With DFT (PBEsol), we obtain for cubic Laves phase EuPt2 a lattice parameter a of 7.666 Å. Measurements on it find a = 7.641 Å (diffraction).
With r2SCAN meta-GGA, we obtain for Sb substituting for Sn in Ti2Sn in P63/mmc (6.25% Sb) a lattice parameter a of 4.731 Å, a unit cell dimension c of 5.614 Å, a ⟨dNN⟩ (dopant site, 11-fold coordination) of 2.923 Å and a per-atom volume change ΔV/V0 of -0.062 %.
With r2SCAN meta-GGA, we obtain for Cd substituting for Al (6-fold site) in Y3Ag2Al7 in C2/m (1 in 21) a lattice parameter a of 9.611 Å, a lattice parameter b of 5.548 Å, a unit cell dimension c of 9.342 Å, a ⟨dNN⟩ (dopant site, 6-fold coordination) of 2.768 Å and a per-atom volume change ΔV/V0 of 0.791 %.
Calculations on Pt5Pd7 in Cm with r2SCAN meta-GGA yield a lattice parameter a of 11.74 Å, a lattice parameter b of 3.924 Å and a unit cell dimension c of 8.750 Å.
Calculations on Cd5ZnS4Te2 in P3m1 with r2SCAN meta-GGA yield a lattice parameter a of 4.255 Å and a unit cell dimension c of 21.00 Å.
With DFT (PBEsol), we obtain for an Ag_In center (site 2 of 3) in In8 La2 Rh1 in P4/mmm (6.25% Ag) a lattice parameter a of 4.666 Å, a unit cell dimension c of 12.20 Å, a ⟨dNN⟩ (dopant site, 12-fold coordination) of 3.252 Å and a per-atom volume change ΔV/V0 of -1.055 %.
With r2SCAN meta-GGA, we obtain for a Cr_Cu center in CsCl-type PdCu (1 in 16) a lattice parameter a of 2.985 Å, a ⟨dNN⟩ (dopant site, 8-fold coordination) of 2.587 Å and a per-atom volume change ΔV/V0 of 0.519 %.
With DFT (PBEsol), we obtain for GeSi2 in P21/m a lattice parameter a of 5.490 Å, a lattice parameter b of 3.897 Å and a unit cell dimension c of 11.69 Å.